{"compound": "MgHg2ZnTe4", "space_group": "R3m", "method": "PBEsol", "shear modulus (VRH average) [GPa]": 14.43, "VRH-averaged elastic modulus E [GPa]": 38.79, "elastic constant C11 [GPa]": 64.82, "elastic constant C12 [GPa]": 31.60, "elastic constant C13 [GPa]": 27.78, "elastic constant C33 [GPa]": 69.70}
{"compound": "orthorhombic TaYN₂O", "space_group": "#26", "method": "HSE06", "electron effective mass m* [m_e]": 0.59}
{"compound": "monoclinic Sc₃K₃TeSe₅", "space_group": "#8", "method": "r²SCAN+D3(BJ)-ATM", "remark": "doubtful", "electron effective mass m* [m_e]": 0.71}
{"compound": "Pd4AuSn", "space_group": "C2/m", "method": "HSE06", "calculated VBM–CBM gap [eV]": 0.00}
{"compound": "monoclinic NbTiSe₄", "space_group": "#10", "method": "rVV10", "volume [Å^3/atom]": 22.6}
{"compound": "ScInW2N6", "space_group": "Pm", "method": "PBEsol", "E_f [eV atom⁻¹]": -0.55}
{"compound": "trigonal GaSnLiF₆", "space_group": "#149", "method": "PBEsol", "elastic constant C13 [GPa]": 49.30, "elastic constant C33 [GPa]": 87.06, "elastic constant C44 [GPa]": 32.50, "ν (Hill average)": 0.336, "longitudinal wave speed cL in a polycrystal [km s⁻¹]": 4.640, "vt (polycrystal) [km s⁻¹]": 2.306}
{"compound": "InGaS3", "space_group": "Cmc21", "method": "HSE12+SOC", "calculated smallest direct gap [eV]": 3.251, "experimental value": "InGaS3 (P61): band gap = 2.73 eV (imaging spectroscopic ellipsometry)"}
{"compound": "KLaGe2O6", "space_group": "Imm2", "method": "LC-ωPBE", "remark": "doubtful", "volume [Å^3/atom]": 10.8}
{"compound": "monoclinic HgSn₂Pb₂S₅", "space_group": "#8", "method": "HSE06", "shortest S nearest-neighbour distance [Å]": 2.363, "maximum distance from S to its first-shell neighbors [Å]": 3.154}
{"compound": "triclinic copper selenite", "space_group": "#2", "system": "cell parameters taken from AgSeO₃", "method": "r²SCAN+D3(BJ)", "remark": "doubtful: it relaxed to a cell whose proportions differ from the given one's by over 8%; without LO-TO splitting", "highest-frequency Γ mode without LO–TO splitting [1/cm]": 777}
{"compound": "monoclinic GaRb₃P₂O₈", "space_group": "#12", "method": "r2SCAN", "calculated VBM–CBM gap [eV]": 5.06}
{"compound": "SrZrF6", "space_group": "Cmme", "method": "DD-RSH-CAM", "calculated VBM–CBM gap [eV]": 12.71}
{"compound": "monoclinic Sn₃TeS₃Se₂", "space_group": "#8", "method": "rVV10", "remark": "without LO-TO splitting", "highest-frequency Γ mode without LO–TO splitting [1/cm]": 273}
{"compound": "NiCu2Sn2", "space_group": "P-6m2", "method": "MS2", "DOS near EF (about ±0.2 eV) [states/eV per atom]": 0.244}
{"compound": "Zr2VN3", "space_group": "Amm2", "method": "PBEsol", "longitudinal wave speed cL in a polycrystal [km s⁻¹]": 8.109, "vt (polycrystal) [km s⁻¹]": 4.633, "Debye temperature from elastic wave velocities [K]": 692.1}
{"compound": "tetragonal Tl₂Te₅", "space_group": "#87", "method": "HSE06", "calculated smallest direct gap [eV]": 0.749}
{"compound": "triclinic SnCdCuAgSeS₃", "space_group": "#1", "system": "(010) biaxial strain, ε = +3%", "method": "PET-MAD-S 1.6 (machine-learned potential)", "remark": "without LO-TO splitting", "highest-frequency Γ mode without LO–TO splitting [1/cm]": 296}
{"compound": "CoNiCuSn2", "space_group": "P3m1", "system": "+1% biaxial strain in the (11-20) plane", "method": "r2SCAN", "DOS near EF (about ±0.2 eV) [states/eV per atom]": 0.557, "strain energy [meV per atom]": 2.196, "average in-plane stress (σxx + σyy)/2 (tensile > 0) [GPa]": 2.196}
{"compound": "trigonal Ga₃Sr₃Ge₂SbO₁₄", "space_group": "#150", "method": "GW (G0W0@r²SCAN)", "calculated VBM–CBM gap [eV]": 5.61}
{"compound": "hexagonal GaZr₃", "space_group": "#194", "method": "TPSS", "DOS near EF (about ±0.2 eV) [states/eV per atom]": 0.897}
{"compound": "cubic indium monotelluride", "space_group": "#225", "method": "N12", "volume [Å^3/atom]": 29.6, "experimental value": "volume = 29.22 Å³/atom (diffraction)"}
{"compound": "monoclinic Zr₂Te₃SeCl₄", "space_group": "#8", "method": "HSE06", "remark": "doubtful: two programs disagree under PBEsol", "calculated VBM–CBM gap [eV]": 1.73}
{"compound": "orthorhombic GaTiSi", "space_group": "#63", "method": "PBEsol", "DOS near EF (about ±0.2 eV) [states/eV per atom]": 0.510, "shear modulus (VRH average) [GPa]": 92.25, "VRH-averaged elastic modulus E [GPa]": 223.4, "polarization-averaged intraband plasma energy [eV]": 4.397, "orientation-averaged ρλ product [10⁻¹⁶ Ω m²]": 13.02, "ν (Hill average)": 0.211}